Simulation summary

Compound; Symmetry; System; Functional; Remark; Result; measured
HfPtSi2; Pmn21; (100) surface, 6.2 Å film; DFT (PBE); -; γ_surf 1.12 J/m2; -
hexagonal Li3P; No. 194; S_{P}, site fraction 1/6; MACE-MPA-0 (machine-learned potential); -; substitution energy -1.40 eV; -
orthorhombic Mg2CdSe2S; No. 36; -; DFT-LDA; -; "harmonic mean of the directional hole effective masses 0.468 m_e; energy relative to the composition-weighted average of Cd3Se2S and Mg3Se2S in their Cmc21 forms 5.070 meV atom⁻¹"; -
orthorhombic Fe2Ni3(001) slab; No. 71; 19.0 Å thick layer; DFT (PBE); -; "⟨d_NN⟩ 2.478 Å; film thickness measured between the outermost atomic centers 17.61 Å; smallest interatomic separation 2.454 Å"; -
trigonal BaCd2Sb2(11-20) slab; No. 164; 4.9 Å thick layer; DFT (PBE); -; electron affinity χ 3.02 eV; -
zinc-blende SiC; -; V_{Si}[0], supercell of 54 atoms, under silicon-rich conditions; DFT (PBE); -; E_f 7.29 eV; -
trigonal TaSiC2; No. 156; As_{C} (next to 1 Si and 3 Ta), doped with 25% arsenic; SCAN; doubtful; near-Fermi-level density of states (DOS, window half-width ≈ 0.4 eV) 0.301 states/eV per atom; -
tetragonal Bi2O2Se(101) slab; No. 139; 3.7 Å thick layer; HSE06@PBE; -; ionization potential 5.70 eV; Bi2O2Se (I4/mmm): ionisation energy = 5.1 eV (n-type, valence band level)
orthorhombic SiO2; No. 33; -; BKS (force field); doubtful; cell volume per atom 14.9 Å^3/atom; SiO2 (P3221): volume = 12.57 Å³/atom (diffraction)
zinc-blende GaN; F-43m; (110) surface, 4.8 Å film; DFT (PBEsol); -; γ_surf 2.02 J/m2; -
trigonal ReSSe; No. 164; -; DFT-LDA; -; near-Fermi-level density of states (DOS, window half-width ≈ 0.2 eV) 0.629 states/eV per atom; -
monoclinic Ge2TeS; No. 6; -; SCAN; -; energy relative to the composition-weighted average of GeTe and GeS in their R3m forms 40.90 meV atom⁻¹; -
HfTiO4; I-4m2; (100) surface, 3.9 Å film; PET-OMAD-S (machine-learned potential); -; γ_surf 0.75 J/m2; -
L10 NiFe; P4/mmm; (101) surface, 16.5 Å film; DFT (PBEsol); -; E_vac − E_F 4.82 eV; -
zinc-blende SnC(110) slab; No. 216; 3.6 Å film with H-terminated surfaces; HSE06@PBE; -; ionization potential 5.52 eV; -
monoclinic InSe; -; isolated sheet, N = 4 layers; DFT-LDA; -; calculated direct band gap 1.175 eV; bulk InSe (rhombohedral, R3m): smallest direct gap = 1.35 eV